1. orthorhombic MnO (space group No. 36), (001) in-plane biaxial strain of -1%: LDA+U calculated band gap 0.8 eV [observed: unstrained MnO (Fm-3m): band gap = 4.13 eV (powder, UV-vis spectroscopy)]
2. InAlS2 (space group I212121): HSE06 calculated band gap 0.0 eV
3. GaBiO4 (space group Cmmm), +4.5% shear strain between [100] and [001]: r2SCAN calculated band gap 0.0 eV
4. tetragonal InN4Sc2Y (space group No. 139), -1% axial strain in the [110] direction: DD-RSH-CAM calculated band gap 1.7 eV